Computed values

* triclinic CuAgAl2Se2Te2 [P1]: DFT-PBEsol energy of formation -0.42 eV per atom
* orthorhombic RhCu3 [Pmm2]: AM05 energy of formation 0.07 eV per atom
* TiSn2S6 [C2/m]: vdW-DF2 volume 24.4 Å³ per atom
* magnetite (ferroferric oxide), at 10 GPa: DFT-PBEsol (remark: doubtful: the run may have ended in a false, metastable or unconverged electronic or spin state) volume 8.9 Å³ per atom [measured: Fe3O4 (Fd-3m) at ambient pressure: volume = 10.51 Å³/atom (14 K, diffraction)]